DFT results

compound	symmetry	system	method	remark	result	measured
RuCuAl4	P4/mmm, No. 123	+1.5% biaxial strain in the (110) plane	DFT-PBEsol	-	length of lattice vector a 4.272 angstrom; lattice constant c 5.472 angstrom; theoretical density 4.534 g/cc; avg. NN distance rNN 2.527 angstrom; shortest bond length from Ru to its first coordination sphere 2.523 angstrom; first-shell Ru bond distance (max.) 2.736 angstrom	-
TaNbN2	P-6	-	PW91	doubtful	N(E) within ~0.4 eV of EF 0.130 states/eV per atom	-
ZrGeO4 (zirconium germanate)	P-42_1m, No. 113	-	DFT-HSE06	-	calculated minimum direct energy gap 4.044 eV	-
PtPdTe4	P2_1/c, No. 14	+1.2% uniaxial strain along [001]	PET-OMAD-S (machine-learned potential)	-	volume 23.9 Å^3/atom	-
FeSi-type osmium monosilicide	-	-	DFT-r2SCAN	-	calculated Eg 0.63 eV	band gap = 0.34 eV (cubic)
hexagonal FeGe	P6/mmm	-	AM05	-	volume 13.7 Å^3/atom	FeGe (P213): volume = 12.89 Å³/atom (diffraction)
Sr2Pd5Cd5	P-6m2, No. 187	-	PET-OMAD-S (machine-learned potential)	-	volume 20.7 Å^3/atom	-
ScNbS4	P-6m2, No. 187	-	PBE+D3(BJ)	-	ΔEf -1.18 eV atom⁻¹	-
Cr3Te	Fm-3m, No. 225	-	DFT-PBEsol	doubtful	calculated Eg 0.00 eV	-
B1 indium(III) nitride	-	-	MACE-MPA-0 (machine-learned potential)	-	K0 171 GPa	bulk modulus = 163 GPa (rock-salt, high-pressure phase, zero-pressure value, energy-dispersive XRD)
Ni2Au2In3Sn3	P3m1, No. 156	+1.6% biaxial strain in the (10-10) plane, other dimensions held	DFT-PBEsol	-	N(E) within ~0.2 eV of EF 0.354 states/eV per atom; E_strain 6.551 meV atom⁻¹; average in-plane normal stress (+ tensile, − compressive) 3.150 GPa	-
GaBP2	R3m, No. 160	+1% uniaxial strain along [0001]	MACE-MPA-0 (machine-learned potential)	without LO-TO splitting	highest-frequency Γ mode without LO–TO splitting 540 cm-1	-
ThSb2 (thorium diantimonide)	P4/nmm, No. 129	+1.5% biaxial strain in the (110) plane, other dimensions held	DFT (LDA)	-	N(E) within ~0.2 eV of EF 0.399 states/eV per atom	-
In8PAs7	R3, No. 146	+1.5% uniaxial strain along [1-100]	DFT-PBE	-	E_strain 1.167 meV atom⁻¹; uniaxial tensile stress (negative in compression) 0.969 GPa	-
Ge4Si5C5	Cm, No. 8	-3.6% uniaxial strain along [100]	DFT-PBEsol	-	N(E) within ~0.4 eV of EF 0.101 states/eV per atom	-
Zn6MnO8	Fm-3m	-	DFT-r2SCAN	-	volume 10.2 Å^3/atom	-
ZrCdH3	Cmcm, No. 63	-	SevenNet-l3i5 (machine-learned potential)	-	volume 11.8 Å^3/atom	-
Cs2LiSbBr6	P4/mmm	-	PET-OMat-S (machine-learned potential)	-	C44 3.67 GPa	-
Ag2CdSn	P3m1, No. 156	+3% biaxial strain in the (10-10) plane, other dimensions held	DFT-PBE	-	avg. NN distance rNN 2.991 angstrom; shortest bond length from Sn to its first coordination sphere 3.130 angstrom; first-shell Sn bond distance (max.) 3.499 angstrom	-
rock-salt gallium(II) telluride	Fm-3m, No. 225	-	PBE+D3(BJ)	-	DOS at the Fermi level 0.376 states/eV per atom; average Fermi velocity 12.05 10⁵ m/s; ΔE (vs. P63mc phase) 53.03 meV atom⁻¹	-
rock-salt hafnium monocarbide	Fm-3m, No. 225	-	DFT-PBE	without LO-TO splitting	highest-frequency Γ mode without LO–TO splitting 428 cm-1	-
HfZrSe4	I-4m2, No. 119	-	DFT-PBEsol	-	length of lattice vector a 5.271 angstrom; lattice constant c 10.92 angstrom; theoretical density 6.408 g/cc; avg. NN distance rNN 2.631 angstrom; shortest bond length from Hf to its first coordination sphere 2.625 angstrom; first-shell Hf bond distance (max.) 2.637 angstrom	-
beta-tridymite silicon dioxide	P6_3/mmc, No. 194	+1.5% shear strain between [1-100] and [11-20]	HSE06@PBE	-	calculated minimum direct energy gap 7.155 eV	unstrained SiO2 (P42/mnm): optical gap = 8.75 eV (single crystal, 290 K, optical absorption threshold)
PdNiAl4	P4/mmm, No. 123	-	PET-OMat-S (machine-learned potential)	without LO-TO splitting	highest-frequency Γ mode without LO–TO splitting 351 cm-1	-